| Formula | Space group | System | Functional | Remark | Result | experiment |
|---|---|---|---|---|---|---|
| CuZn2GaS4 | I-42m, #121 | - | DFT-r2SCAN | - | effective mass of electrons 0.19 m_e | - |
| Mg2Cu2SiGeO8 | Imm2, #44 | - | DFT-PBEsol | - | density 4.897 g/cm3; average nearest-neighbor distance 1.808 Å; a 5.737 Å; b 5.933 Å; c 8.057 Å; average of the 6 shortest interatomic distances from the Cu site 2.082 Å | - |
| Hf2Zr2CN3 | Imm2, #44 | biaxial ε∥ = +2%, (010) plane | DFT-PBEsol | - | cell volume per atom 12.2 Å³/atom | - |
| Si4Ge3C | P-43m, #215 | biaxial ε∥ = +3%, (001) plane | DFT-r2SCAN | - | total DOS at the Fermi energy 0.045 states/eV per atom; strain energy per atom 18.87 meV per atom; half-trace of the in-plane stress tensor (compression negative) 5.318 GPa | - |
| rutile NiF2 | - | - | DFT-PBE | - | hole effective mass mh* harmonically averaged over directions 5.744 m_e; largest on-site spin moment 1.640 μB | ordered moment 2 μB (rutile, for Ni) |
| K | Im-3m, #229 | - | DFT-PBEsol | - | compression modulus 4 GPa | bulk modulus 3.2 GPa (300 K) |
| MgCd2SSe2 | Imm2, #44 | biaxially strained by -3.6% in the (001) plane, cell otherwise fixed | HSE03 | - | calculated electronic band gap 2.12 eV | - |
| ZnCl2 | - | two-dimensional structure | MACE-MPA-0+D3(BJ) (machine-learned potential) | without LO-TO splitting | highest optical phonon frequency at Γ 268 cm⁻¹ | - |
| Ga3AlSb2As2 | Pmm2, #25 | biaxial ε∥ = +3%, (100) plane | DFT-r2SCAN | - | a 4.129 Å; b 8.625 Å; c 12.13 Å; density 4.839 g/cm3; average nearest-neighbor distance 2.570 Å; minimum first-shell coordination distance d_min of Al 2.505 Å | - |
| LuGa2AlO6 | Cm | at 3 GPa | HSE06@PBE | - | calculated smallest direct gap 4.915 eV | - |
| GeSi3 | R3m, #160 | - | PBE0 | - | calculated electronic band gap 1.75 eV | - |
| Sn2Si3Ge5 | I-4m2 | +1.5% biaxial strain in the (100) plane | GFN1-xTB (tight binding) | - | cell volume per atom 25.4 Å³/atom | - |
| cristobalite-type BPO4 | I-4 | - | MACE-MPA-0 (machine-learned potential) | - | cell volume per atom 11.1 Å³/atom | volume 10.38 Å³/atom (diffraction) |
| WSnO4 | Pnna | -2.4% biaxial strain in the (010) plane | DFT-r2SCAN | - | longest Sn bond length in the first coordination shell 2.353 Å; strain along the (010) plane normal 1.336 % | - |
| Ga4SeS3 | P3m1 | -1.2% uniaxial strain along [1-100] | PBE+D3(BJ) | - | calculated electronic band gap 1.38 eV | - |
| Mg2Gd3Ni6 | Im-3m, #229 | - | PBE+U | - | largest on-site spin moment 6.970 μB | - |
| SrPbP | P-6m2, #187 | - | DFT-r2SCAN | - | density of electronic states g(E) within roughly 0.2 eV on either side of the Fermi level 0.269 states/eV per atom; ⟨vF⟩ 7.432 10⁵ m/s | - |
| Ta2WTiO8 | Pm, #6 | - | MACE-MPA-0 (machine-learned potential) | doubtful: it relaxed to a cell whose proportions differ from the given one's by over 8% | compression modulus 168 GPa | - |
| Mo2SeTe3 | P-6m2, #187 | biaxially strained by +1% in the (0001) plane, cell otherwise fixed | DFT (LDA) | - | calculated electronic band gap 0.29 eV | - |
| 39R-SiC | R3m | - | SevenNet-0+D3(BJ) (machine-learned potential) | - | formation energy per atom -0.33 eV atom⁻¹ | SiC (phase not stated): formation enthalpy -15 kcal/mol (298 K) |
| Cs2PbHgBr6 | P4/mmm, #123 | under an applied pressure of 3 GPa | DFT-PBE | - | a 5.662 Å; c 11.14 Å; density 5.361 g/cm3; average nearest-neighbor distance 2.996 Å; minimum first-shell coordination distance d_min of Pb 2.831 Å; longest Pb bond length in the first coordination shell 2.882 Å | - |
| orthorhombic NiGe | Pnma | - | MACE-MPA-0 (machine-learned potential) | - | cell volume per atom 13.7 Å³/atom | volume 13.40 Å³/atom (diffraction) |
| Ti4TaW3C4 | Cm, #8 | biaxial ε∥ = +3%, (001) plane | PET-MAD-S 1.6 (machine-learned potential) | - | strain energy per atom 27.06 meV per atom; half-trace of the in-plane stress tensor (compression negative) 10.82 GPa | - |
| WSSe | P-3m1, #164 | 14% unlike-species pairs, P-3m1 ordering | PET-OMat-S+D3(BJ) (machine-learned potential) | - | cell volume per atom 18.8 Å³/atom | - |